{"formula": "Mg2BeHgZn2Te6", "sg": "C2", "xc": "MACE-MPA-0 (machine-learned potential)", "incompressibility [GPa]": 41}
{"formula": "Cs2K2ZnP2", "sg": "R-3m", "case": "+1.5% biaxial strain in the (11-20) plane", "xc": "DFT-r2SCAN", "strain energy [meV per atom]": 1.653, "average of the two in-plane principal stresses (tension taken as positive) [GPa]": 0.445}
{"formula": "BaSrPdSi", "sg": "R3m", "xc": "r²SCAN+SOC", "theoretical electronic band gap [eV]": 0.00}
{"formula": "InGaAlAs3", "sg": "Cm", "xc": "DFT (LDA)", "atomic volume [Å³/atom]": 23.8}
{"formula": "CsRbH2Br4", "sg": "I422", "case": "at the lattice parameters of CsRbH2Cl4", "xc": "GW (G₀W₀@r²SCAN)", "theoretical electronic band gap [eV]": 7.05}
{"formula": "Li2Al", "sg": "Cmcm", "case": "at the lattice parameters of Li2Ga", "xc": "DFT-HSE06", "wavenumber of the lowest-lying optical phonon at the Brillouin zone centre (negative if imaginary) [1/cm]": 128.0}
{"formula": "Ca3BN3", "sg": "P4/mmm", "xc": "AM05", "ΔH_f [eV per atom]": -1.07}
{"formula": "MgCd5S4Te2", "sg": "Cm", "xc": "WC", "atomic volume [Å³/atom]": 27.1}
{"formula": "Fe2Co4NiPtB4", "sg": "Amm2", "xc": "rMS-RPBEl", "theoretical electronic band gap [eV]": 0.00}
{"formula": "GaAl4BAs6", "sg": "Cm", "xc": "PET-MAD-S 1.6 (machine-learned potential)", "ΔH_f [eV per atom]": -0.39}
{"formula": "TiAg3S4", "sg": "P-43m", "case": "at the lattice parameters of TiAg3Se4", "xc": "DFT-PBEsol", "DOS near E_F (about ±0.2 eV) [states/eV per atom]": 0.595}
{"formula": "Ta3Cu", "sg": "Pm-3n", "xc": "EAM (force field)", "incompressibility [GPa]": 126}
{"formula": "Ba2PbSnO6", "sg": "C2/m", "xc": "DD-PBE0", "theoretical minimum direct energy gap [eV]": 1.487}
{"formula": "AlN", "sg": "F-43m", "case": "+3.38% shear strain between [110] and [001]", "xc": "MEAM (force field)", "strain energy [meV per atom]": 3.640, "stress in shear [GPa]": 3.321}
{"formula": "SrSbAsO6", "sg": "P312", "xc": "DFT-HSE06", "CBM effective mass [m_0]": 0.42}
{"formula": "IrPtNiSi3", "sg": "R3m", "case": "at the lattice parameters of CoPtNiSi3", "xc": "SG4", "DOS near E_F (about ±0.2 eV) [states/eV per atom]": 0.438}
{"formula": "ZrPt4Sn", "sg": "F-43m", "xc": "DFT-PBEsol", "DOS near E_F (about ±0.2 eV) [states/eV per atom]": 0.479, "shear modulus (VRH average) [GPa]": 69.60, "Young's modulus E in the Hill approximation [GPa]": 188.1, "elastic tensor component C11 [GPa]": 270.0, "elastic tensor component C12 [GPa]": 180.9, "elastic tensor component C44 [GPa]": 93.91}
{"formula": "NbV3C4", "sg": "Pm-3m", "xc": "r²SCAN-L", "atomic volume [Å³/atom]": 9.7}
{"formula": "A15 Nb3Rh", "case": "-0.75% (001) biaxial strain", "xc": "AM05", "atomic volume [Å³/atom]": 16.6, "experiment": "unstrained Nb3Rh (Pm-3n): volume 16.73 Å³/atom (diffraction)"}
{"formula": "LiBiTi2O6", "sg": "Pmm2", "xc": "DFT-r2SCAN", "ΔH_f [eV per atom]": -2.66}
{"formula": "VPdAl2", "sg": "P4/mmm", "xc": "DFT-PBEsol", "room-temperature resistivity [μΩ-cm]": 16.8}
{"formula": "aluminum orthoarsenate", "sg": "Cmmm", "xc": "DFT-PBEsol", "polycrystalline transverse sound velocity [km/s]": 5.319, "elastic-constant Debye temperature T_D [K]": 838.5}
{"formula": "La2ScInN4", "sg": "P4/mmm", "xc": "DFT-r2SCAN", "ΔH_f [eV per atom]": -1.08}
{"formula": "Ba2RuH6", "sg": "Fm-3m", "xc": "TPSSh", "atomic volume [Å³/atom]": 14.1}